First-principles data

tetragonal Mg2SSe (#123), (1 1 0)-oriented surface, 10.6 Å thick film / PBEsol / electron affinity 3.11 eV
monoclinic hafnium titanium sulfide (Hf3TiS8) (#10), 2D sheet, 2-layer slab / PBE+D3(BJ) / electron affinity 5.60 eV
WS2 (tungsten disulphide), 2D sheet / LDA / electron affinity 3.94 eV
wurtzite cuprous iodide, (10-10)-oriented surface, 14.9 Å thick film / HSE06 / electron affinity 2.88 eV [lab value: CuI (F-43m): electron affinity 3 eV]
lonsdaleite germanium, (11-20)-oriented surface, hydrogen-terminated film, 16.2 Å thick / PBE / electron affinity 3.72 eV
monoclinic MoSeS (molybdenum sulfide selenide) (#12), 2D sheet, 1L / HSE06@PBE / electron affinity 3.58 eV
alpha-LiGaO2 (R-3m), (11-20) surface, 7.2 Å film / HSE06@PBE / electron affinity 2.84 eV
cinnabar-type mercuric selenide, (10-10)-oriented surface, 9.8 Å thick film / PBEsol / electron affinity 4.63 eV
GeSiO4 (I41md), (110) surface, 8.6 Å film / PBEsol / electron affinity 5.42 eV
Cd2ZnTe3 (I-4m2), (100) surface, 6.9 Å film / PBE / electron affinity 3.77 eV
α-LiSiNO, (1 0 0)-oriented surface, 7.9 Å thick film / PBE / electron affinity 2.48 eV
WSSe (R3m), sheet, 3 layers / PBE+D3(BJ) (remark: doubtful) / electron affinity 5.06 eV
orthorhombic hafnium tin oxide (HfSnO4) (#65), (1 0 0)-oriented surface, 10.2 Å thick film / HSE06@PBE / electron affinity 5.69 eV
cubic Cs2SiF6 (caesium hexafluorosilicate) (#225), (1 1 0)-oriented surface, 12.5 Å thick film / MS2 / electron affinity 0.95 eV
orthorhombic MnSeO3 (manganese selenite) (#62), (1 0 0)-oriented surface, 6.0 Å thick film / LDA (remark: not the ground state) / electron affinity 4.44 eV
monoclinic tungsten molybdenum oxide (WMoO6) (#6), 2D sheet, 2-layer slab / HSE06@PBE (remark: doubtful) / electron affinity 7.55 eV
4H-zinc(II) sulfide, (11-20)-oriented surface, 7.6 Å thick film / PBE / electron affinity 3.11 eV [lab value: ZnS (zincblende, F-43m): electron affinity 3.9 eV]
trigonal TiSSe (#164), 2D sheet, 1L / LDA (remark: doubtful: the reference from which the result counts may be unsound) / electron affinity 5.96 eV
rock-salt NaCl (Fm-3m), (110) surface, 6.0 Å film / PBE / electron affinity 2.08 eV [lab value: NaCl (Fm-3m): electron affinity 0.8 eV (published photoelectric threshold minus luminescence-excitation gap)]
monoclinic hafnium zirconium titanium sulfide (Hf2ZrTiS8) (#10), 2D sheet, 1L / r2SCAN+D3(BJ) / electron affinity 5.61 eV
RbF (Fm-3m), (001) surface, 10.9 Å film / LDA / electron affinity 0.92 eV
Li2ScInO4 (I-4m2), (100) surface, 8.5 Å film / PBE / electron affinity 2.64 eV
SnSi3 (C2/m), (100) surface, 9.9 Å film, hydrogen-capped / HSE06@PBE / electron affinity 3.44 eV
anatase-type zirconium oxide, (0 0 1)-oriented surface, 13.5 Å thick film / HSE06@PBE / electron affinity 2.09 eV [lab value: ZrO2 (phase not stated): electron affinity 2.4 eV]